DFT results

When CuK$_{2}$P [Cmcm] is calculated with DFT-PBEsol, the Hill-averaged shear modulus G$_{H}$ is 12.05 GPa, the E$_{VRH}$ is 31.19 GPa, the Voigt-Reuss-Hill Poisson ratio ν$_{VRH}$ is 0.295, the polycrystalline longitudinal elastic wave velocity v$_{l}$ is 3.833 km s⁻¹ and the transverse acoustic velocity v$_{T}$ in polycrystalline form is 2.067 km s⁻¹.

When half-Heusler PtHfGe is calculated with MACE-MPA-0 (machine-learned potential), the Hill-averaged shear modulus G$_{H}$ is 52.47 GPa, the E$_{VRH}$ is 142.2 GPa, the C$_{11}$ is 206.0 GPa, the C$_{12}$ is 142.4 GPa, the C$_{44}$ is 73.42 GPa and the Voigt-Reuss-Hill Poisson ratio ν$_{VRH}$ is 0.355.

We ran PET-OMat-S (machine-learned potential) on TaZrC$_{2}$ [P4/mmm] and found that its Hill-averaged shear modulus G$_{H}$ is 186.8 GPa, its E$_{VRH}$ is 454.1 GPa, its C$_{11}$ is 498.0 GPa, its C$_{12}$ is 180.0 GPa, its C$_{13}$ is 114.7 GPa and its C$_{33}$ is 581.6 GPa.

When half-Heusler LiZnAs [F-43m] is calculated with PET-OMAD-S (machine-learned potential), the Hill-averaged shear modulus G$_{H}$ is 41.46 GPa, the E$_{VRH}$ is 100.3 GPa, the C$_{11}$ is 103.3 GPa, the C$_{12}$ is 34.75 GPa, the C$_{44}$ is 47.07 GPa and the Voigt-Reuss-Hill Poisson ratio ν$_{VRH}$ is 0.210.

We ran DFT-PBEsol on SiGe [P-6m2] (-2.4% biaxial strain in the (10-10) plane) and found that its Hill-averaged shear modulus G$_{H}$ is 52.62 GPa, its E$_{VRH}$ is 133.2 GPa, its ΔE vs. the undeformed cell is 14.97 meV per atom, its average in-plane stress (σ$_{xx}$ + σ$_{yy}$)/2 (tensile > 0) is -4.777 GPa, its Voigt-Reuss-Hill Poisson ratio ν$_{VRH}$ is 0.265 and its polycrystalline longitudinal elastic wave velocity v$_{l}$ is 6.352 km s⁻¹.

We ran DFT-PBEsol on AlBP$_{2}$ [P3m1] (+3% uniaxial strain along [1-100]) and found that its Hill-averaged shear modulus G$_{H}$ is 69.11 GPa, its E$_{VRH}$ is 168.7 GPa, its ΔE vs. the undeformed cell is 7.732 meV per atom, its longitudinal stress in uniaxial tension (+) or compression (−) is 5.162 GPa and its Voigt-Reuss-Hill Poisson ratio ν$_{VRH}$ is 0.220.

We ran PET-OMAD-S (machine-learned potential) on ordered SrTe$_{0.25}$S$_{0.75}$ [Pm$\bar{3}$m] and found that its Hill-averaged shear modulus G$_{H}$ is 28.78 GPa, its E$_{VRH}$ is 71.55 GPa, its ω$_{max}$(Γ) of the simulation cell is 194.4 cm^-1, its alloy formation enthalpy from the Fm$\bar{3}$m parent compounds SrS and SrTe is 80.21 meV per atom, its Voigt-Reuss-Hill Poisson ratio ν$_{VRH}$ is 0.243 and its polycrystalline longitudinal elastic wave velocity v$_{l}$ is 4.557 km s⁻¹.

When NaCl-type potassium iodide is calculated with PET-OMAD-S (machine-learned potential), the Hill-averaged shear modulus G$_{H}$ is 5.42 GPa, the E$_{VRH}$ is 14.16 GPa, the C$_{11}$ is 27.89 GPa, the C$_{12}$ is 4.42 GPa, the C$_{44}$ is 3.04 GPa and the Voigt-Reuss-Hill Poisson ratio ν$_{VRH}$ is 0.307. Experimentally, it has a shear modulus of 6 GPa, a Young's modulus of 15 GPa (polycrystal, 298 K), a C11 of 27 GPa (NaCl type, single crystal), a C12 of 4.3 GPa (rocksalt), a C44 of 3.64 GPa (ultrasonic pulse technique) and a Poisson's ratio of 0.3.

When zinc-blende AlAs [F-43m] (-0.5% uniaxial strain along [111]) is calculated with DFT-PBEsol, the Hill-averaged shear modulus G$_{H}$ is 39.80 GPa, the E$_{VRH}$ is 101.0 GPa, the ΔE vs. the undeformed cell is 0.230 meV per atom, the longitudinal stress in uniaxial tension (+) or compression (−) is -0.635 GPa and the Voigt-Reuss-Hill Poisson ratio ν$_{VRH}$ is 0.269. In experiments on unstrained AlAs (F-43m), the shear modulus is 44 GPa and the Young's modulus is 116 GPa. In experiments on unstrained AlAs (zincblende, F-43m), the Poisson's ratio is 0.3.

We ran PET-OMat-S (machine-learned potential) on Ga2PAs [R-3m] and found that its Hill-averaged shear modulus G$_{H}$ is 30.15 GPa, its E$_{VRH}$ is 80.07 GPa, its C$_{11}$ is 125.4 GPa, its C$_{12}$ is 52.71 GPa, its C$_{13}$ is 59.11 GPa and its C$_{33}$ is 105.9 GPa.

When hexagonal diamond elemental silicon [P6$_{3}$/mmc] (at 2 GPa) is calculated with DFT-PBEsol, the Hill-averaged shear modulus G$_{H}$ is 61.03 GPa, the E$_{VRH}$ is 152.7 GPa, the C$_{11}$ is 195.1 GPa, the C$_{12}$ is 61.80 GPa and the C$_{13}$ is 46.14 GPa. In experiments on Si (Fd-3m) at ambient pressure, the shear modulus is 66.7 GPa (298 K, Voigt-Reuss-Hill average) and the Young's modulus is 160 GPa (300 K, nominal value).

We ran PET-MAD-S 1.6 (machine-learned potential) on ordered Sr$_{0.75}$Ca$_{0.25}$S [Pm$\bar{3}$m] and found that its Hill-averaged shear modulus G$_{H}$ is 36.16 GPa, its E$_{VRH}$ is 88.87 GPa, its ω$_{max}$(Γ) of the simulation cell is 230.4 cm^-1, its alloy formation enthalpy from the Fm$\bar{3}$m parent compounds SrS and CaS is 20.86 meV per atom, its Voigt-Reuss-Hill Poisson ratio ν$_{VRH}$ is 0.229 and its polycrystalline longitudinal elastic wave velocity v$_{l}$ is 5.530 km s⁻¹.

When ScInN2 [R-3m] is calculated with PET-OMat-S (machine-learned potential), the Hill-averaged shear modulus G$_{H}$ is 94.38 GPa, the E$_{VRH}$ is 240.3 GPa, the C$_{11}$ is 342.0 GPa, the C$_{12}$ is 107.1 GPa, the C$_{13}$ is 92.45 GPa and the C$_{33}$ is 320.2 GPa.

We ran PET-OMat-S (machine-learned potential) on NbTaN [P3m1] and found that its Hill-averaged shear modulus G$_{H}$ is 86.11 GPa, its E$_{VRH}$ is 230.2 GPa, its C$_{11}$ is 360.9 GPa, its C$_{12}$ is 136.6 GPa, its C$_{13}$ is 183.0 GPa and its C$_{33}$ is 400.3 GPa.

When Ru2CuAl [Pmm2] is calculated with MACE-MPA-0 (machine-learned potential), the Hill-averaged shear modulus G$_{H}$ is 75.59 GPa, the E$_{VRH}$ is 202.2 GPa, the Voigt-Reuss-Hill Poisson ratio ν$_{VRH}$ is 0.337, the polycrystalline longitudinal elastic wave velocity v$_{l}$ is 5.866 km s⁻¹, the transverse acoustic velocity v$_{T}$ in polycrystalline form is 2.906 km s⁻¹ and the Debye temperature derived from elastic moduli is 407.1 K.

We ran DFT-PBEsol on SnGaSrH [P3m1] (+3% uniaxial strain along [0001]) and found that its Hill-averaged shear modulus G$_{H}$ is 31.31 GPa, its E$_{VRH}$ is 74.94 GPa, its C$_{11}$ is 112.9 GPa, its C$_{12}$ is 29.92 GPa and its C$_{13}$ is 16.96 GPa.